DFT results

We ran r2SCAN+U on Li2O5V3 [No. 76] and found that its energy of formation is -2.38 eV/atom. When In3Ni2Rh [No. 65] is calculated with DFT (r2SCAN), the energy of formation is -0.29 eV/atom. We ran r2SCAN+rVV10 on MgSe3Zr [No. 11] and found that its energy of formation is -1.52 eV/atom. We ran DFT (r2SCAN) on Al2HgNb2Si2Zn2 [No. 63] and found that its energy of formation is -0.26 eV/atom. When MnSn3 [No. 2] is calculated with DFT (r2SCAN), the energy of formation is 0.10 eV/atom. When Ni2MoS5 [P-6m2] is calculated with r2SCAN+rVV10, the energy of formation is -0.56 eV/atom. When N6Ti3W [No. 10] (non-spin-polarized) is calculated with DFT (r2SCAN), the energy of formation is -1.22 eV/atom. We ran hybrid DFT (HSE06) on Ga2O6Ru [No. 60] and found that its energy of formation is -1.28 eV/atom. When F6KNaTi [No. 194] is calculated with DFT (r2SCAN), the energy of formation is -3.35 eV/atom. When GePdY [No. 44] is calculated with DFT (r2SCAN), the energy of formation is -1.05 eV/atom. When AgCrSe4V [No. 74] is calculated with r2SCAN+rVV10, the energy of formation is -0.68 eV/atom. When Gd2O7Si2 [No. 62] is calculated with DFT (r2SCAN), the energy of formation is -3.44 eV/atom. We ran DFT (r2SCAN) on MoO5Zr [No. 15] and found that its energy of formation is -2.71 eV/atom. When FRb5S3 [No. 130] is calculated with r2SCAN+rVV10, the energy of formation is -1.54 eV/atom. When W2MoN5 [P63/mmc] is calculated with DFT (r2SCAN), the energy of formation is -0.25 eV/atom. We ran r2SCAN+U on AlFe3Li4Mn8O16 [No. 47] and found that its energy of formation is -2.06 eV/atom. We ran DFT (r2SCAN) on LaY2Ti4N8 [I4/mmm] and found that its energy of formation is -1.68 eV/atom. We ran r2SCAN+U on AuCo3O6 [No. 14] (non-spin-polarized) and found that its energy of formation is -0.74 eV/atom. When Rh3Te8 [P2/m] is calculated with DFT (r2SCAN), the energy of formation is -0.38 eV/atom. When N3VW [No. 26] is calculated with DFT (r2SCAN), the energy of formation is -0.77 eV/atom. When Hf6Si [No. 140] (non-spin-polarized) is calculated with DFT (r2SCAN), the energy of formation is -0.25 eV/atom. When Co2HMnO6 [No. 31] is calculated with DFT (r2SCAN), the energy of formation is -1.42 eV/atom. We ran DFT (r2SCAN) on CaSe2Ti [No. 12] and found that its energy of formation is -1.73 eV/atom. We ran DFT (r2SCAN) on Ag2NbO3 [No. 12] and found that its energy of formation is -1.64 eV/atom. We ran DFT (r2SCAN) on FeSb3Ti5 [No. 193] and found that its energy of formation is -0.51 eV/atom. We ran r2SCAN+rVV10 on AgBiCu [No. 139] and found that its energy of formation is 0.14 eV/atom. We ran r2SCAN+rVV10 on AlSe2Tl [No. 15] and found that its energy of formation is -0.88 eV/atom. We ran DFT (r2SCAN) on AgAlCrTaVW [No. 99] and found that its energy of formation is -0.11 eV/atom. When N2O3Ti4 [No. 47] is calculated with DFT (r2SCAN), the energy of formation is -2.61 eV/atom. We ran DFT (r2SCAN) on B2CTa2 [No. 187] and found that its energy of formation is -0.72 eV/atom. When MnP-type PtSi is calculated with DFT (r2SCAN), the energy of formation is -0.69 eV/atom. Experiment gives PtSi (Pnma) a formation enthalpy of -120 kJ/mol (298.15 K). We ran DFT (r2SCAN) on BeMn3 [No. 139] and found that its energy of formation is 0.01 eV/atom.